DFT results

CmO (space group Fm-3m) | TM (remark: not the ground state) | max. atomic spin moment m$_s$: 6.372 Bohr magnetons
(11$\bar{2}$0)-oriented TaTi$_2$O$_6$ surface (space group P$\bar{3}$1m, trigonal), 5.0 Å film | PBEsol+SOC | max. atomic spin moment m$_s$: 0.410 Bohr magnetons | largest magnitude of the atomic orbital moment μ$_L$: 0.010 Bohr magnetons
Rb2MnCu2Te4, (110) film, about 8 Å thick (on the ordered crystal's own axes), with S for the outermost Te | DFT (LDA) | max. atomic spin moment m$_s$: 3.387 Bohr magnetons
(110)-oriented Hf$_5$MnRh$_4$ surface (space group P4/mmm, tetragonal), 6.8 Å film | DFT-r2SCAN | max. atomic spin moment m$_s$: 3.659 Bohr magnetons
TlMnSbI6 (space group P312) | r2SCAN+rVV10 | max. atomic spin moment m$_s$: 4.617 Bohr magnetons
NiTa2O6 (space group P42/mnm) | BEEF-vdW | max. atomic spin moment m$_s$: 1.577 Bohr magnetons; vs measured: ordered moment 1.6 μB (for Ni, 1.5 K, neutron powder diffraction)
BaInCrF$_6$ (space group P3m1, trigonal), neutral chromium-site vacancy, 54-atom cell | DFT-HSE06 | max. atomic spin moment m$_s$: 2.881 Bohr magnetons
YAB (YAl3B4O12) (space group R32), Ge substituting for B (site 1 of 2), 1 in 8 | DFT-HSE06 (remark: doubtful: differences from other cells or methods may come from unequal k-meshes, smearings or other settings) | max. atomic spin moment m$_s$: 0.141 Bohr magnetons
K$_3$ReH$_6$ (space group Fm$\bar{3}$m, cubic) | DFT-PBEsol | max. atomic spin moment m$_s$: 1.784 Bohr magnetons
beta-RbCrCl3 (space group C2/m), (100) surface, 6.0 Å film | PBEsol+SOC (remark: not the ground state) | max. atomic spin moment m$_s$: 3.633 Bohr magnetons | largest magnitude of the atomic orbital moment μ$_L$: 0.040 Bohr magnetons
europium hydride bromide (EuHBr) (space group P4/nmm, tetragonal), (100) surface plane, 6.1 Å film | HISS | max. atomic spin moment m$_s$: 6.854 Bohr magnetons
SrV3O8 (space group C2/m), (110) surface, 9.3 Å film | DFT-HSE06 | max. atomic spin moment m$_s$: 0.665 Bohr magnetons
uranium oxysulfide (UOS) (space group P4/nmm, tetragonal) | DFT-PBEsol | max. atomic spin moment m$_s$: 1.554 Bohr magnetons; vs measured: ordered moment 1.9 μB (for U, neutron diffraction)
iron dititanate (FeTi$_2$O$_5$) (space group P$\bar{1}$, triclinic) | AM05 | max. atomic spin moment m$_s$: 3.556 Bohr magnetons
CsNiC$_2$N$_2$Br (space group I4/mmm, tetragonal) | PBEsol+SOC | max. atomic spin moment m$_s$: 1.442 Bohr magnetons | largest magnitude of the atomic orbital moment μ$_L$: 0.108 Bohr magnetons
Rb$_2$NaMnH$_6$ (space group P$\bar{3}$m1, trigonal) | TASK | max. atomic spin moment m$_s$: 3.755 Bohr magnetons
Ba$_3$FeO$_4$ (space group R$\bar{3}$c, rhombohedral), gallium-on-iron substitution, 1 in 4 | mTASK | max. atomic spin moment m$_s$: 3.570 Bohr magnetons
(111)-oriented Tl$_2$ReCl$_6$ surface (space group Fm$\bar{3}$m, cubic), 16.9 Å film | DFT-HSE06 (remark: not the ground state) | max. atomic spin moment m$_s$: 2.101 Bohr magnetons
HfVSnS6 (space group Cm), sheet, 2 layers | HSEsol | max. atomic spin moment m$_s$: 1.098 Bohr magnetons
Ca3EuGe2As4 (space group Cm) | DFT-HSE06 | max. atomic spin moment m$_s$: 6.711 Bohr magnetons
erbium oxyfluoride (ErOF) (space group R$\bar{3}$m, rhombohedral) | CAM-B3LYP | max. atomic spin moment m$_s$: 2.955 Bohr magnetons
Sr$_2$MnSi$_2$O$_7$ (space group P$\bar{4}$2$_1$m, tetragonal) | DFT-PBEsol | max. atomic spin moment m$_s$: 4.065 Bohr magnetons
Hf$_2$Au$_3$Cu, (110) thin film, about 7 Å thick, with Hg for the outermost Au | WC (remark: doubtful: the run may have ended in a false, metastable or unconverged electronic or spin state) | max. atomic spin moment m$_s$: 0.000 Bohr magnetons
Mn$_2$CoAl (space group F$\bar{4}$3m, cubic) | optB88-vdW (remark: doubtful: the moment doesn't fit the electron count, so bands are partly filled on this k-mesh) | max. atomic spin moment m$_s$: 2.846 Bohr magnetons
cobalt antimonate (CoSb$_2$O$_6$) (space group P$\bar{3}$1m, trigonal), (10$\bar{1}$0) surface plane, 9.0 Å film | PBEsol+SOC (remark: not the ground state) | max. atomic spin moment m$_s$: 2.610 Bohr magnetons | largest magnitude of the atomic orbital moment μ$_L$: 0.216 Bohr magnetons
CuFeI$_4$ (space group C2, monoclinic), ruthenium-on-iron substitution, 1 in 6 | DFT-PBEsol | max. atomic spin moment m$_s$: 3.434 Bohr magnetons
iron(II) selenate (FeSeO$_4$) (space group Pmn2$_1$, orthorhombic) | r2SCAN+rVV10 (remark: not the ground state) | max. atomic spin moment m$_s$: 3.543 Bohr magnetons
Ni$_4$B$_4$ClF$_{19}$ (space group C2, monoclinic) | DFT-PBEsol (remark: not the ground state) | max. atomic spin moment m$_s$: 1.698 Bohr magnetons
HfMoO$_4$ (space group I4$_1$/amd, tetragonal) | DFT-r2SCAN | max. atomic spin moment m$_s$: 1.447 Bohr magnetons
(010)-oriented Sr$_2$UCu$_2$S$_5$ surface (space group C2/m, monoclinic), 7.8 Å film | DFT-HSE06 | max. atomic spin moment m$_s$: 2.394 Bohr magnetons
Sr2IrNiO6 (space group I4/m) | DFT-HSE06 | max. atomic spin moment m$_s$: 1.786 Bohr magnetons
LaCrS$_3$ (space group Pnma, orthorhombic) | AM05 | max. atomic spin moment m$_s$: 3.030 Bohr magnetons